Calculated properties

According to HSE06, Va_Si^{×} in melilite-type Sr2MnSi2O7 (48 atoms per supercell) (remark: doubtful) has a calculated widest gap near the Fermi level of 1.286 eV.
At the r2SCAN level, the (110) NbRh2Al surface (P4/mmm) (thickness t = 6.1 Å) shows a surface energy of 2.44 J/m2.
At the PBEsol level, the (11-20) ordered Hf0.75Ti0.25As surface (P3m1) (thickness t = 7.4 Å) shows a work function of 4.23 eV.
At the PBEsol level, the (010) TaPt2Si3 surface (Pmc2_1) (thickness t = 9.3 Å) shows a density of states within about 0.2 eV of the Fermi level of 0.424 states/eV per atom.
According to r2SCAN, Bi_Sn (site 2 of 4) in Au6CuInSn8 (P-3m1) (1 out of 24) has a lattice constant a of 4.282 Å, a lattice constant c of 23.84 Å, a mean distance from the doped site to its 6 nearest neighbours of 2.957 Å and a change in volume per atom of 0.533 %.
According to HSE06, a neutral Cr vacancy in K2PbCr2O8 (R-3m) (26-atom cell) has a calculated widest gap near the Fermi level of 3.015 eV and a calculated gap between filled and empty levels of 3.015 eV.
At the PBEsol level, Zn3Si2GeC3S3 (P31m) shows an energy of formation of -0.13 eV/atom.
According to PBEsol, high-temperature BaGeO3 has a calculated smallest direct gap of 3.718 eV.
According to MEAM (force field), CoCu4 (R-3m) has a volume of 11.7 Å³/atom.
At the PBEsol level, InCu7O4 (C2/m) shows a calculated widest gap near the Fermi level of 0.282 eV and a calculated gap between filled and empty levels of 0.282 eV.
At the r2SCAN level, N_i^{×} in ordered Ba0.5Ca0.5IrN (P-4m2) (24 atoms per supercell) shows a largest shift of a host atom of 0.232 Å.
According to HSE06, the (10-10) surface of KIBr2 (R-3m) (9.1 Å film) has an ionization energy of 6.73 eV.
According to r2SCAN, Te_S (next to 1 Ag, 2 In and 1 Sn) in AgIn3Sn2S8 (R3m) (1 out of 16) has a substitution energy of 0.76 eV.
At the MACE-MPA-0 (machine-learned potential) level, Sc8ZnCuSe2S4 (C2/m) shows a bulk modulus of 86 GPa.
According to r2SCAN, Va_Zn^{×} in Mg4Zn3O7 (R3) (28 atoms per supercell) has a mean outward shift of the defect site's first shell of neighbours of 0.134 Å and a largest shift of a host atom of 0.183 Å.
According to LDA, CrPt12Pd3 (P4/mmm) has a density of states within about 0.4 eV of the Fermi level of 1.436 states/eV per atom, a spin polarisation near the Fermi level of 13.52 % and a largest spin moment on one atom of 2.533 μB.
According to r2SCAN, MgY2Ga2 (P4/mbm) has a density of states within about 0.2 eV of the Fermi level of 0.624 states/eV per atom.
According to HSE06, the (110) Mg3Au2In surface (P4/mmm) (thickness t = 9.4 Å) has a work function of 4.09 eV.
At the MS1 level, the (10-10) Na3Sr3Sb2Bi surface (P-62m) (thickness t = 21.3 Å) shows a calculated smallest direct gap of 0.675 eV.
According to HISS, α-Cu3V2O8 (P-1) has a calculated widest gap near the Fermi level of 3.795 eV, a calculated gap between filled and empty levels of 3.795 eV and a largest spin moment on one atom of 0.800 μB. Measurements on Cu3V2O8 (P-1) find a band gap of 2.18 eV (powder, diffuse reflectance).
At the HSE06 level, Se_Zn (site 2 of 3) in 6H-ZnS (1 out of 18) shows a calculated widest gap near the Fermi level of 2.230 eV and a calculated gap between filled and empty levels of 2.230 eV. Experimentally, undoped ZnS (6H, P63mc) has a band gap of 3.84 eV.
According to PBEsol, N_O in a sheet of TeO3 (1 out of 24) has a net spin moment of the cell of 1 μB and a largest spin moment on one atom of 0.769 μB.
At the LDA level, FeIrMnGa (F-43m) shows a density of states within about 0.4 eV of the Fermi level of 1.160 states/eV per atom, a spin polarisation near the Fermi level of 14.09 % and a largest spin moment on one atom of 2.355 μB.
According to HSE06, Ge_i^{×} in CdZnGeO4 (I2_12_12_1) (28 atoms per supercell) has a calculated widest gap near the Fermi level of 1.482 eV and a calculated gap between filled and empty levels of 1.482 eV.
At the PBEsol level, Tl2InWO3F3 (R3) (remark: doubtful) shows a hole mass (harmonic mean over directions) of 0.911 m_e.
According to HSE06, Sr_La in LaIr (P6_3/mmc) (1 out of 16) has a density of states within about 0.4 eV of the Fermi level of 0.304 states/eV per atom.
At the r2SCAN level, the (100) ordered In0.8Ga0.2As0.4Sb0.6 surface (I-4m2) (thickness t = 6.7 Å) shows a surface energy of 0.51 J/m2.
At the PBEsol level, AgHgPS4 (I-4) shows a hole mass (harmonic mean over directions) of 0.692 m_e.
According to MACE-MPA-0 (machine-learned potential), Ti_Ga in FeCo2Ga (Fm-3m) (1 out of 8) has a substitution energy of 0.06 eV.
At the r2SCAN level, the (110) Ba2Se3 surface (I4_1md) (thickness t = 10.7 Å) shows an ionization energy of 4.88 eV.
According to r2SCAN, the (110) Ti4CN3 surface (P2/c) (thickness t = 7.6 Å) has a mean distance to the nearest neighbour of 1.983 Å, a distance between the film's outermost nuclei of 6.615 Å and a shortest distance between two atoms of 1.885 Å.
According to r2SCAN, CsCaHClF (Pmmm) has a shear modulus (Hill average) of 19.15 GPa, a Young's modulus (Hill average) of 47.85 GPa, a Poisson's ratio (Hill average) of 0.249, a longitudinal speed of sound in a polycrystal of 4.264 km/s, a transverse speed of sound in a polycrystal of 2.465 km/s and an elastic Debye temperature of 282.1 K.